Calculated properties

TiCoGe (P-6m2, No. 187) by DFT-PBEsol => net magnetic moment μ 0.09 μB per atom
δ-AuSn, ε_biax = +2.4% in the (0001) plane, all other strains zero by DFT-HSE06 => lowest zone-center optical phonon frequency (negative if imaginary) 42.21 cm⁻¹
Ag2HgGeS4 (I-4, No. 82) by optB88-vdW => formation energy per atom -0.30 eV/atom
Nb2Zn (P4/nmm, No. 129) by DFT-PBEsol => lowest zone-center optical phonon frequency (negative if imaginary) 63.02 cm⁻¹
BaRaZrSnO6 (F-43m, No. 216) by DFT-PBEsol => shear sound speed (polycrystalline) 3.512 km s⁻¹, Debye temperature ΘD from the average sound velocity 475.8 K
Mg2CoZn2Cu (C2/m, No. 12) by HISS => calculated E_gap 0.00 eV
Ti3Ru4Cu (Pmmm, No. 47) by MACE-MPA-0 (machine-learned potential) => lowest zone-center optical phonon frequency (negative if imaginary) 101.7 cm⁻¹
Nb2Mo3N5 (P-6m2, No. 187) by PET-MAD-S 1.6 (machine-learned potential) => bulk modulus B 255 GPa
Ta2Nb3V (R-3m, No. 166) by r2SCAN-L => formation energy per atom 0.08 eV/atom
SrPt2Al (R-3m) by DFT-r2SCAN => intrinsic resistivity at 300 K 12.7 micro-ohm cm
SnGe (Pmma, No. 51), at 4 GPa by DFT-HSE06 => mean density of states in a window of roughly ±0.2 eV centred on EF 0.023 states/eV per atom
TiSi5C6 (R3) by DFT-r2SCAN => mean atomic volume 10.8 Å³ per atom
L12 TiCo3 (Pm-3m), +0.75% biaxial strain in the (001) plane by DFT-PBEsol => mean atomic volume 11.2 Å³ per atom [experiment: unstrained TiCo3 (Pm-3m): volume 11.80 Å³/atom (diffraction)]
MgCd4Se5 (I-4m2, No. 119) by DFT-r2SCAN => average electron effective mass 0.13 m_0
KLiAgVTe4 (I-4, No. 82) by DFT-PBEsol (remark: without LO-TO splitting) => ω_max(Γ) 294 cm⁻¹
Cs2KInBr4 (P2/m, No. 10) by DFT-PBEsol => Hill shear modulus 6.34 GPa, Hill-averaged Young's modulus 16.68 GPa, νH 0.317, polycrystalline P-wave velocity 2.488 km s⁻¹, shear sound speed (polycrystalline) 1.289 km s⁻¹
ScIn3AlN5 (R3m), +2% uniaxial strain along [1-100] by DFT-r2SCAN => E_strain 2.895 meV atom⁻¹, longitudinal stress in uniaxial tension (+) or compression (−) 3.278 GPa
Cd2Pb2BiAs3 (C2) by PET-MAD-S 1.6 (machine-learned potential) => bulk modulus B 42 GPa
PtAgCu2 (Fm-3m, No. 225) by DFT-PBEsol => calculated E_gap 0.00 eV
titanium(IV) selenide (TiSe2) (P63mc, No. 186) by DFT (LDA) => lowest zone-center optical phonon frequency (negative if imaginary) 22.38 cm⁻¹
Hg4ZnS5 (I-4m2, No. 119), +0.5% uniaxial strain parallel to [100] by vdW-DF-cx => E_strain 0.076 meV atom⁻¹, longitudinal stress in uniaxial tension (+) or compression (−) 0.202 GPa
CaGaAlTe4 (P4/nbm) by DFT-HSE06 => calculated E_gap 1.48 eV
TaW3 (Immm, No. 71), (001) biaxial strain, ε = +1% by DFT-r2SCAN => lowest zone-center optical phonon frequency (negative if imaginary) 154.0 cm⁻¹
GaAl3P3Sb (Cm, No. 8), -3% uniaxial strain parallel to [010] by DFT-r2SCAN => mean atomic volume 22.1 Å³ per atom